Calculated properties

With MACE-MPA-0 (machine-learned potential), we obtain for Cs2SnI6 (Fm-3m) an average volume per atom of 48.2 A^3/atom. Measurements on it find a volume of 43.67 Å³/atom (293 K, diffraction). Calculations on ScBSO2 (Cc) with GGA-PBE yield a calculated density of 3.137 g/cm3, an average nearest-neighbor distance of 1.616 angstrom, a lattice parameter along the a axis of 8.784 angstrom, a lattice parameter b of 5.177 angstrom, a c of 6.943 angstrom and a lattice parameter β (conventional cell) of 126.5 degrees. Calculations on a neutral native nickel interstitial in PdNiSi2 (P2_1/m) (calculated in a cell of 32 atoms) with r²SCAN yield a DOS near EF (about ±0.4 eV) of 0.303 states/eV per atom. With LAK, we obtain for TeSe3 (Im-3m) a DOS near EF (about ±0.4 eV) of 0.518 states/eV per atom. Calculations on a neutral H interstitial in Mg4HfTiO8 (C2/m) (28-atom cell, from the pure elements) with GGA-PBEsol (remark: doubtful) yield a formation energy of 1.04 eV. Calculations on a neutral oxygen vacancy (site 2 of 4) in SnGeSi2O8 (C2) (calculated in a cell of 24 atoms) with HSE06@PBE yield a computed max. energy gap near EF of 4.822 eV and a computed energy gap between occupied and unoccupied states of 4.822 eV. Calculations on rutile GeO2(100) (P4_2/mnm) (thickness t = 4.5 Å) with PBE+D3(BJ) yield a computed minimum direct band gap of 2.495 eV. When bulk GeO2 (rutile, P42/mnm) is measured, the optical gap is 5.35 eV (direct-allowed transition). With HSE06@PBE, we obtain for an isolated sheet of CdI2-type MgI2 (2-layer-thick film) a computed band gap of 4.57 eV. Calculations on the (110) surface of B2 KCl (Pm-3m) (10.9 Å film) with PBE+D4 yield an electron affinity χ of 1.21 eV. When KCl (Fm-3m) is measured, the electron affinity is 0.413 eV. Calculations on ZrTiO4(100) (I-4m2) (thickness t = 7.8 Å) with GGA-PBE yield an electron affinity χ of 3.81 eV. Calculations on lead on the silver site (site 5 of 5) in Ag5HgSn2 (Pm) (x_Pb = 20%) with r²SCAN yield a lattice parameter along the a axis of 6.690 angstrom, a lattice parameter b of 4.529 angstrom, a c of 5.910 angstrom, a doped-site bond distance d_avg, averaged over the 12 nearest neighbours of 3.292 angstrom and a relative change in volume per atom of 13.17 %. Calculations on phosphorus on the selenium site (next to 3 Hf) in HfTaSe4 (P-3m1) (1 of 16 replaced) with r2SCAN+D3(BJ) yield a substitution energy of 1.82 eV. Calculations on WRuO4(100) (Cmmm) (thickness t = 10.2 Å) with PW91 yield a DOS near EF (about ±0.2 eV) of 0.681 states/eV per atom. Calculations on a neutral nitrogen vacancy (site 8 of 8) in GeSi2N4 (Pm) (28-atom supercell, referenced to the pure elements) with GGA-PBE yield a formation energy of 5.38 eV. Calculations on Heusler Ni2MnSn with GGA-PBEsol yield a DOS near EF (about ±0.2 eV) of 0.648 states/eV per atom, a mean magnitude of the group velocity on the Fermi surface of 4.448 10⁵ m/s, a spin polarization near EF of -28.41 % and a maximum atom-resolved spin moment of 3.477 μB. Calculations on AlIn2GaPAs3 (Pm) with HSE (remark: doubtful: it includes the strain energy of another functional's geometry) yield a ΔE_mix vs. Pm In3GaPAs3 and Pm Al3GaPAs3 of 5.694 meV per atom.